Rb2NaRhF6 (space group Fm-3m) / DFT-LDA / calculated lowest direct band-gap energy E_dir: 1.969 eV
C3 Ge1 Si2 (space group Cm, No. 8), +1% biaxial strain parallel to (001) / r²SCAN / calculated lowest direct band-gap energy E_dir: 2.054 eV
Be1 S1 (space group P4_2/mnm, No. 136), +1.5% biaxial strain parallel to (001) / B3PW91 / calculated lowest direct band-gap energy E_dir: 5.473 eV
HfPt2S2Se4 (space group P3m1) / MVS / calculated lowest direct band-gap energy E_dir: 1.340 eV
Ca1 Cu1 Sc1 Te3 (space group P2_1/m, No. 11), at the lattice parameters of SrScCuTe3 / r²SCAN / calculated lowest direct band-gap energy E_dir: 0.470 eV
SrZnO2 (space group Cmcm), on the lattice of BaZnO2 / HSE / calculated lowest direct band-gap energy E_dir: 3.144 eV [observed: SrZnO2 (Pnma): band gap = 3.95 eV (nanostructure, optical absorption edge)]
6H-PbI2 / DD-r2SCANH / calculated lowest direct band-gap energy E_dir: 3.494 eV [observed: PbI2 (P-3m1): band gap = 2.5 eV (earlier measurements by other methods)]
ordered Mg0.5Zn0.5O (space group Cmmm, No. 65), under 1.5 GPa / HSE / calculated lowest direct band-gap energy E_dir: 3.814 eV [observed: Mg0.5Zn0.5O (alloy, P63mc): band gap = 4.5 eV (film)]
Al2SnO5 (space group Cmcm) / HSE / calculated lowest direct band-gap energy E_dir: 5.232 eV
ZrSiO4 (space group I41/amd) / DFT-LDA / calculated lowest direct band-gap energy E_dir: 4.835 eV
ordered Sn0.5Ge0.5O2 (space group I-4m2, No. 119), -0.8% biaxial strain parallel to (001) / r²SCAN / calculated lowest direct band-gap energy E_dir: 2.666 eV
Cu1 I2 Rb3 (space group Immm, No. 71), at the lattice parameters of Rb3AuI2 / HSE / calculated lowest direct band-gap energy E_dir: 2.732 eV
Cs2 Mg2 S4 Sr1 (space group C2/m, No. 12) / DFT-LDA / calculated lowest direct band-gap energy E_dir: 2.453 eV
Mo3 S2 Se1 Te3 (space group Cm, No. 8), under 4 GPa / DFT-LDA / calculated lowest direct band-gap energy E_dir: 0.856 eV
Ca2 Sr1 Te3 (space group P-3m1, No. 164) / mBJ / calculated lowest direct band-gap energy E_dir: 3.074 eV
ZnO2 (space group Pa-3) / PBEsol+D3(BJ) / calculated lowest direct band-gap energy E_dir: 2.339 eV
Al1 Ga1 Hg1 S3 Se1 (space group P1, No. 1), -1% biaxial strain parallel to (010) / MVS / calculated lowest direct band-gap energy E_dir: 2.773 eV
Mg2STe (space group P3m1) / evGW0@r2SCAN / calculated lowest direct band-gap energy E_dir: 3.266 eV
wurtzite ZnSe (space group P6_3mc, No. 186), +2% (11-20) biaxial strain, out-of-plane dimension fixed / evGW0@r2SCAN / calculated lowest direct band-gap energy E_dir: 2.552 eV [observed: unstrained ZnSe (wurtzite, P63mc): band gap = 2.8 eV (0 K, direct)]
InGa5BAs7 (space group R3m), -1.5% uniaxial strain along [0001] / HISS / calculated lowest direct band-gap energy E_dir: 0.427 eV / total energy per atom referenced to zero strain: 2.694 meV per atom / σ (uniaxial, tension positive): -2.613 GPa
ordered In0.25Al0.75P (space group P-4m2, No. 115), under 0.5 GPa / GLLB-SC / calculated lowest direct band-gap energy E_dir: 2.728 eV
KrH2 (space group P42/mnm) / HSE / calculated lowest direct band-gap energy E_dir: 9.865 eV
In2AlN3 (space group P3m1), -1% uniaxial strain along [0001] / r²SCAN / calculated lowest direct band-gap energy E_dir: 0.750 eV
wurtzite GaN (space group P63mc), +3% shear strain between [0001] and [1-100] / DD-r2SCANH / calculated lowest direct band-gap energy E_dir: 3.468 eV [observed: unstrained GaN (P63mc): band gap = 3.42 eV (direct)]